When orthorhombic cesium copper niobium selenide Cs2CuNbSe4 (Fddd, #70) is calculated with r2SCAN+SOC (remark: doubtful: it includes the strain energy of another functional's geometry), the formation energy is -1.2 eV/atom.
When a freestanding sheet of monoclinic ordered Hf0.5Ti0.5Se2 (C2/m, #12) (1 layer thick) is calculated with rVV10, the formation energy is -1.1 eV/atom.
We ran PBEsol on tetragonal ordered Hf0.5Ti0.5O2 (I41md, #109) and found that its formation energy is -3.4 eV/atom. When HfTiO4 (orthorhombic alpha-PbO2 type, disordered, Pbcn) is measured, the formation enthalpy is -2034 kJ/mol (powder, 298 K, oxide-melt solution calorimetry with tabulated oxide enthalpies).
When orthorhombic WTe2 is calculated with PBE+D3(BJ), the formation energy is -0.1 eV/atom. When WTe2 (Pmn21) is measured, the formation enthalpy is -38 kJ/mol, or -0.131 eV/atom (single crystal, 298.15 K, fluorine combustion calorimetry).
We ran r2SCAN+rVV10 on monoclinic SnHfS2Se2 (P2/m, #10) (remark: doubtful: it includes the strain energy of another functional's geometry) and found that its formation energy is -1.0 eV/atom.
We ran LDA on monoclinic SnGeSe3S (Pm, #6) and found that its formation energy is -0.3 eV/atom.
When L12 Sn3La (Pm-3m, #221) is calculated with PBE, the formation energy is -0.6 eV/atom. In experiments on Sn3La (Pm-3m), the formation enthalpy is -253 kJ/mol (AuCu3 type, 298 K, calorimetry).
When monoclinic ordered Sn0.375Si0.625 (Pm, #6) is calculated with PBE, the formation energy is 0.2 eV/atom.
We ran r2SCAN+D3(BJ) on spinel Mg2SiO4 (remark: doubtful: it includes the strain energy of another functional's geometry) and found that its formation energy is -3.0 eV/atom. Experimentally, it has a formation enthalpy of -2133 kJ/mol (γ, 298 K).
When a freestanding sheet of monoclinic Mo2WS4Se2 (Cm, #8) (1 layer thick) is calculated with SevenNet-l3i5+D3(BJ) (machine-learned potential), the formation energy is -0.8 eV/atom.
When tetragonal lithium barium gallium phosphide LiBaGaP2 (I-4m2, #119) is calculated with MACE-MPA-0 (machine-learned potential), the formation energy is -0.8 eV/atom.
When monoclinic ordered FeTe1.5S0.5 (Pm, #6) is calculated with SevenNet-l3i5 (machine-learned potential), the formation energy is -0.2 eV/atom.
We ran r2SCAN on orthorhombic NiPdGeSi (Pmn21, #31) (remark: doubtful: it includes the strain energy of another functional's geometry) and found that its formation energy is -0.4 eV/atom.
When orthorhombic CaBi2 intermetallic (Cmcm, #63) is calculated with PET-MAD-S 1.6 (machine-learned potential), the formation energy is -0.6 eV/atom.
When a sheet of Bi2Sb2SeTe5 (Cm) (1 layer) is calculated with LDA, the formation energy is -0.1 eV/atom.
We ran SevenNet-0 (machine-learned potential) on hexagonal FePd intermetallic (P63/mmc, #194) and found that its formation energy is -0.1 eV/atom.
We ran PBE+rVV10L on monoclinic GaInAl2P3As (Cm, #8) (remark: doubtful: it includes the strain energy of another functional's geometry) and found that its formation energy is -0.4 eV/atom.
When InGa4As5 (I-4) is calculated with PET-MAD-S 1.6+D3(BJ) (machine-learned potential), the formation energy is -0.4 eV/atom.
When γ-GaSe (R3m, #160) is calculated with PET-OMat-S (machine-learned potential) (remark: doubtful: it includes the strain energy of another functional's geometry), the formation energy is -0.6 eV/atom. Measurements on GaSe (phase not stated) find a formation enthalpy of -38 kcal/mol, or -0.824 eV/atom (298 K).
We ran LDA on orthorhombic cobalt nickel boride CoNiB2 (Amm2, #38) (remark: doubtful: it includes the strain energy of another functional's geometry) and found that its formation energy is -0.3 eV/atom.
When monoclinic yttrium tantalum bromide YTaBr8 (P2, #3) is calculated with LDA, the formation energy is -1.6 eV/atom.
When tetragonal YAg2 intermetallic (I4/mmm, #139) is calculated with PW91 (remark: doubtful: it includes the strain energy of another functional's geometry), the formation energy is -0.3 eV/atom. When it is measured, the formation enthalpy is -79.8 kJ/mol (high-temperature direct synthesis calorimetry).
When FeB-type LaSi is calculated with vdW-DF-cx (remark: doubtful: it includes the strain energy of another functional's geometry), the formation energy is -0.8 eV/atom. Experiment gives it a formation enthalpy of -130 kJ/mol (298 K).
When monoclinic MoW3Se4Te4 (Cm, #8) is calculated with r2SCAN+rVV10 (remark: doubtful: it includes the strain energy of another functional's geometry), the formation energy is -0.4 eV/atom.